Within r2SCANh, UO [Fm-3m] is found to have a calculated band gap of 0.00 eV.

Measurements on Al2Gd (Fd-3m) find a = 7.903 Å (MgCu2 type (C15), X-ray diffraction). Within PBE0, MgCu2-type Al₂Gd is found to have a cell parameter a of 7.898 Å.

Measurements on K2MgC2O6 (R-3m) find a = 5.154, c = 17.288 Å (single crystal, synchrotron single-crystal XRD). Within PBE, K₂MgC₂O₆ [No. 166] is found to have a cell parameter a of 5.206 Å and a cell length c of 17.840 Å.

In the lab, YSi (Cmcm) shows a = 4.251, b = 10.526, c = 3.826 Å (on the paper's own axes). Within rev-vdW-DF2, CrB-type YSi [Cmcm] is found to have a cell parameter a of 4.261 Å, a cell length b of 10.517 Å and a cell length c of 3.827 Å.

Within HSE06+D3, RhHo [No. 221] (remark: 4f moments left out) is found to have a total magnetic moment per atom of 0.00 μ_B/atom.

Measurements on Mg2Ge (Fm-3m) find a band gap of 0.57 eV (0 K, indirect). cubic Mg₂Ge (r²SCAN-relaxed geometry) was studied in r2SCAN with independent particles and G0W0's gap, where absorption reaches 1 per μm (remark: by direct transitions alone, 1.24 eV above the indirect gap), where its calculated optical bandgap (Eg^opt) equals 2.00 eV.

Experimentally, BaGe2 (I41/amd) has a volume of 27.76 Å³/atom (diffraction). ThSi2-type BaGe₂ [No. 141] was studied in PBEsol, where its atomic volume equals 27.1 Å³ per atom.

In experiments on Cs2CrO4 (Pnma), the formation enthalpy is -1429 kJ/mol (orthorhombic). Cs2CrO4 [Pnma] was studied in r2SCAN, where its ΔHf equals -2.17 eV atom⁻¹.

In experiments on Mg2EuSb2 (P-3m1), a = 4.695, c = 7.724 Å (X-ray diffraction). Within PBE+D3, Mg₂EuSb₂ [No. 164] is found to have a cell parameter a of 4.656 Å and a cell length c of 7.505 Å.

Mn₂SrAs₂ [No. 164] was studied in vdW-DF-cx (remark: in its own antiferromagnetic order), where its total magnetic moment per atom equals 0.00 μ_B/atom.

As measured, NaGe3P3 (Pmc21) has a volume of 22.51 Å³/atom (93 K, diffraction). NaGe₃P₃ [No. 26] was studied in vdW-DF2, where its atomic volume equals 24.9 Å³ per atom.

Experiment gives SiC (F-43m) a static permittivity of 9.7 (3C, 300 K). Within r2SCAN, 3C-SiC [No. 216] is found to have an εs of 9.8.

L21 InZrPd₂ was studied in vdW-DF-cx, where its ΔHf equals -0.73 eV atom⁻¹.

Measurements on LaMg (Pm-3m) find a = 3.973 Å (CsCl type). Within B3LYP, B2 LaMg [Pm-3m] is found to have a cell parameter a of 4.012 Å.

Within B3LYP, Ba₆SbB₃S₁₂ [No. 14] (remark: it relaxed far from the starting structure) is found to have a cell parameter a of 13.312 Å, a cell length b of 21.540 Å, a cell length c of 8.767 Å and a β of 102.68 degrees.

As measured, In2HgTe4 (I-4) has a = 6.186, c = 12.37 Å (defect chalcopyrite, 298 K, structure assignment marked uncertain). Within AM05, defect chalcopyrite In₂HgTe₄ [No. 82] is found to have a cell parameter a of 6.301 Å and a cell length c of 12.505 Å.